We ran r2SCAN on tetragonal ScY4 (I4/mmm, tetragonal) and found that its μ_0M is 0.044 T and its spin polarization of the density of states at the Fermi level is 20 %.
When LiMgPdSn-type CoGaMnNi is calculated with r2SCAN, the μ_0M is 1.25 T and the spin polarization of the density of states at the Fermi level is 66 %. Experimentally, it has a saturation moment per atom of 1.117 μB (5 K, SQUID magnetometry).
When orthorhombic Mn2O8PuU (Cmmm, orthorhombic) is calculated with r²SCAN+U, the μ_0M is 0.92 T and the spin polarization of the density of states at the Fermi level is 100 %.
We ran r²SCAN+rVV10 on monoclinic AgBr6GdNa2 (C2, monoclinic) and found that its μ_0M is 0.28 T.
When rhombohedral Cl8In3Na3V (R-3m, rhombohedral) is calculated with r²SCAN+U+rVV10, the μ_0M is 0.087 T.
When tetragonal FeMnTi2 (P4/mmm, tetragonal) is calculated with r2SCAN, the μ_0M is 0.15 T and the spin polarization of the density of states at the Fermi level is -69 %.
When trigonal Br6LiNaPa (P-31c, trigonal) is calculated with r²SCAN+rVV10, the μ_0M is 0.043 T.
We ran r2SCAN on trigonal Mg2Sc7 (P-31m, trigonal) and found that its μ_0M is 0.17 T and its spin polarization of the density of states at the Fermi level is -45 %.
We ran r²SCAN+U on Li4Cu3Mn(PO4)4 (Pm) and found that its μ_0M is 0.082 T.
When tetragonal Ge2La5Sn (I4/mcm, tetragonal) is calculated with r2SCAN, the μ_0M is 0.13 T and the spin polarization of the density of states at the Fermi level is 61 %.
When monoclinic CuF2ITl (P21/m, monoclinic) is calculated with r2SCAN, the μ_0M is 0.11 T.
We ran r2SCAN on tetragonal Ca2CuF6 (P42/mnm, tetragonal) and found that its μ_0M is 0.092 T.
When tetragonal Co2NiV (P4/mmm, tetragonal) is calculated with r2SCAN, the μ_0M is 0.24 T and the spin polarization of the density of states at the Fermi level is -86 %.
We ran r2SCAN on tetragonal CaCoGe2Mn (I-4m2, tetragonal) and found that its μ_0M is 0.31 T and its spin polarization of the density of states at the Fermi level is 8 %.
We ran r2SCAN on triclinic Ca8In3 (P-1, triclinic) and found that its μ_0M is 0.020 T and its spin polarization of the density of states at the Fermi level is 42 %.
We ran r²SCAN+rVV10 on monoclinic Cs2MgSe6U2 (C2/m, monoclinic) and found that its μ_0M is 0.13 T and its spin polarization of the density of states at the Fermi level is 100 %.